Simulation summary

According to r2SCAN, Reuss's bound at 300 K, ScInGa2S6 (P31) has a Reuss bulk modulus KR at 300 K (r2SCAN) of 28.0 GPa.
According to DFT-HSE06, Li2In2AlGe2As (Cmc2_1, No. 36) has a calculated energy band gap of 0.80 eV.
At the DFT-HSE06 level, KTaSi2O7 (P4bm, No. 100) shows a calculated smallest direct gap of 5.77 eV and a calculated electronic band gap Eg with SOC included of 5.65 eV.
At the r2SCAN, harmonic level, Sc2Te (Pnma, No. 62) shows an ω_max (r2SCAN) of 246 cm⁻¹, a lowest cell-doubling phonon frequency (r2SCAN, negative if imaginary) of 22 cm⁻¹, an upper-to-lower edge frequency ratio of the lowest phonon band gap (r2SCAN, 1 if no gap) of 1, a square root of the one-axis MSD of tellurium atoms at 0 K calculated with the r²SCAN functional of 0.0365 angstrom, an average vibrational frequency of Te (r2SCAN) of 117 cm⁻¹ and an average force constant of the Te atoms from the r2SCAN meta-GGA of 120 N/m.
According to DFT-r2SCAN, DyNiCuSi2 (P4/nmm, No. 129) has a heat of formation of -0.69 eV atom⁻¹.
According to PBEsol, with HSE06's band energies, BaZn2P2 (P-3m1, No. 164) (carriers: electrons) has an electron mobility μe along the most favorable axis, from full electron–phonon matrix elements of 87 cm2/V·s, a basal-plane electron mobility (tetragonal, trigonal or hexagonal crystal) of 87 cm2/V·s, a c-axis electron mobility (tetragonal, trigonal or hexagonal) of 22 cm2/V·s, a weighted electron mobility μ(m*_DOS/me)^(3/2) of 200 cm2/V·s, a momentum relaxation time τm of electrons of 17 fs and a magnitude of the Seebeck coefficient at an electron concentration of 10¹⁸ cm⁻³ in that model of 550 uV/K.
At the DFT-r2SCAN level, 2H-LiTaS2 shows a ρ_calc of 6.67 g/cm³, an energy relative to competing phases of -48 meV/atom and a cohesive energy of 5.31 eV atom⁻¹.
According to r2SCAN+rVV10, Mg3PbO (Pm-3m, No. 221) has a magnetic moment per atom of 0.00 μ_B/atom.
At the r2SCAN+D4 level, PoS2 (R-3m, No. 166) shows a magnetic moment per atom of 0.00 μ_B/atom.
At the r2SCAN+rVV10 level, a (101)-oriented surface of NaAg2TaSeS3 (Pmn2_1, No. 31) shows a γ_surf of 0.32 J/m2.
According to DFT-r2SCAN, BeB2O4 (Pmn2_1, No. 31) has an atomic volume of 7.0 Å³ per atom.
At the r2SCAN+U level, LuTiO3 perovskite shows an atomic volume of 11.3 Å³ per atom.
At the DFT-r2SCAN level, CuPdO2 (Pmmm, No. 47) shows a G of 29 GPa and an elastic modulus (E) of 82 GPa.
According to Boltzmann equation in PET-MAD, on a structure that the potential relaxed and DFT didn't, AgSi2P3 (Cc, No. 9) (temperature: 300) has a coherence (tunnelling) conductivity normalised to total κL at 300 K (BTE, MLIP force constants) of 4.00 %, a Γ_4ph/Γ_total of heat-carrying modes (300 K, BTE, ML potential) of 12.0 %, a mean free path above which phonons carry half of the heat at 300 K (Boltzmann transport, machine-learned potential) of 62.0 nm, an aa component of the lattice thermal conductivity tensor at 300 K (phonon Boltzmann equation, ML interatomic potential) of 5.40 W/(m·K), a MLIP-based phonon thermal conductivity in the b direction at 300 K from Boltzmann transport theory of 2.89 W/(m·K) and a κph ∥ c (300 K, BTE, ML potential) of 4.21 W/(m·K).
Experimentally, SiSe2 (Ibam) has a volume of 28.28 Å³/atom (diffraction). At the DFT-HSE06 level, SiSe2 (I-4, No. 82) shows an atomic volume of 37.8 Å³ per atom.
At the linear response in r2SCAN level, Hf4S (P2/c, No. 13) shows an e-ph coupling parameter λ from the r²SCAN meta-GGA of 0.51.
At the DFT-HSE06 level, PdAs2 (C2/c) shows a calculated smallest direct gap of 0.92 eV.
At the DFT-r2SCAN level, PbSn2O6 (P2_1/c, No. 14) shows a heat of formation of -1.55 eV atom⁻¹.
According to r2SCAN, intrinsic part, bands filled at 300 K, Ta9IrSb2 (I4/mmm, No. 139) has a collinear spin Hall conductivity from r2SCAN with spins parallel to the spin current of 72 ħ/e S/cm and a r2SCAN SHC of -247 ħ/e S/cm.
According to vdW-DF-cx, Ta3SeS8 (P2_1/m, No. 11) has an atomic volume of 18.2 Å³ per atom.
According to DFT-HSE06, MgZnSb4 (Pc, No. 7) has a calculated smallest direct gap of 1.50 eV.
At the DFT-r2SCAN level, In5Nb2S4 (P-3m1, No. 164) shows a heat of formation of -0.70 eV atom⁻¹.
According to r2SCAN with independent particles and HSE06's gap, at long wavelengths, Hf2TiNb3O9N3 (P21) (gap: HSE06, wavelength: 589, thickness: 500) has a long-wavelength refractive index (IPA) of 2.52 and an independent-particle birefringence Δn in the long-wavelength limit of 0.124.
As measured, CuNb2O6 (Pbcn) has a volume of 11.26 Å³/atom (diffraction). According to r2SCAN+U, CuNb2O6 (P2_1/c, No. 14) has an atomic volume of 11.5 Å³ per atom.